Formula & Symmetry & Case & Theory & Volume per atom [Å3/atom] & experiment \\
\hline
K4BeBi2 & R-3m & - & PET-OMat-S (machine-learned potential) & 43.4 & - \\
ordered AlP0.5Sb0.5 & #8 & - & r²SCAN & 24.6 & - \\
NaAg2TlCl6 & #146 & - & HSE06 & 25.5 & - \\
Pd6HfSn & Fm-3m & - & LDA & 15.2 & - \\
scandium oxychloride (ScOCl) & #59 & - & rVV10 & 18.6 & - \\
Ta3W2Mo & #35 & - & r2SCAN+rVV10 & 16.7 & - \\
half-Heusler HfIrSb & - & - & HSE06 & 20.7 & - \\
zinc blende beryllium selenide & - & biaxially strained by +2.4% in the (111) plane & LAK & 18.3 & - \\
Y2GeS & #166 & - & PET-OMAD-S (machine-learned potential) & 22.6 & - \\
rhombohedral germanium telluride & - & at a pressure of 0.5 GPa & PET-MAD-S 1.6 (machine-learned potential) & 27.4 & GeTe (Fm-3m) at ambient pressure: volume 26.81 Å³/atom (diffraction) \\
Nb2Mn3Si & #166 & - & WC & 13.1 & - \\
InAl2P3 & #119 & - & HSE06 & 22.1 & - \\
TaCr2 & #227 & biaxially strained by +2.25% in the (111) plane & LDA+SOC & 13.3 & unstrained TaCr2 (P63/mmc): volume 14.11 Å³/atom (diffraction) \\
K3MgCuBiO6 & #5 & - & HSE06 & 13.6 & - \\
Hf2Ti2CN3 & #25 & - & r²SCAN & 10.8 & - \\
Al3BP3As & #25 & - & r²SCAN & 18.6 & - \\
InGa3Te2Se2 & R3m & +1% biaxial strain in the (0001) plane & LDA & 27.7 & - \\
CsRbCd2Bi2 & #99 & - & HSE06 & 38.3 & - \\
MgYAu4 & F-43m & - & PBEsol & 19.5 & - \\
Ca2MgN2 & #12 & biaxially strained by -0.5% in the (001) plane & AM05 & 17.0 & - \\
SrNiCuGa & #160 & - & r²SCAN & 20.0 & - \\
dicalcium plumbide (Ca2Pb) & #225 & - & HSE06 & 36.8 & - \\
thortveitite (scandium disilicate) & - & uniaxially strained by +0.5% along [001] & optB86b-vdW & 11.6 & unstrained Sc2Si2O7 (C2/m): volume 11.47 Å³/atom (diffraction) \\
Rb2LiZrOF5 & #107 & - & PBEsol & 15.2 & - \\
chalcopyrite AgGaS2 & I-42d & - & MS0 & 21.6 & volume 21.15 Å³/atom (diffraction) \\
aluminum phosphide (AlP) & #136 & uniaxially strained by -3% along [001] & GFN1-xTB (tight binding) & 22.2 & - \\
Ta3W6NbCo2 & #71 & - & PBEsol & 15.4 & - \\
Ta2TiSi2C5 & #156 & - & HSE06 & 12.3 & - \\
CSi3 & #187 & - & HSE06 & 14.7 & - \\
Zr6Si2Al & #189 & - & LDA & 19.2 & - \\
HfZrZnIn & #139 & - & HSE06 & 20.0 & - \\
RbOsF6 & #166 & - & HSE12 & 17.6 & - \\